Heusler TiCo2Al by rev-vdW-DF2 → N(E) within ~0.4 eV of E_F 0.607 states/eV per atom, spin polarization around the Fermi energy 36.32 %, largest atomic spin magnetic moment 0.554 Bohr magnetons; vs experiment: ordered moment 0.35 μB (for Co)
β-WB by r2SCAN meta-GGA → N(E) within ~0.4 eV of E_F 0.364 states/eV per atom
NiB (Cmcm), C substituting for B, 12.5% C by GGA-PBEsol → N(E) within ~0.4 eV of E_F 0.353 states/eV per atom
Ag3GeS4 (I-42m, tetragonal), Se_S defect, 1 of 16 replaced by r2SCAN+D3(BJ)+SOC → N(E) within ~0.4 eV of E_F 0.528 states/eV per atom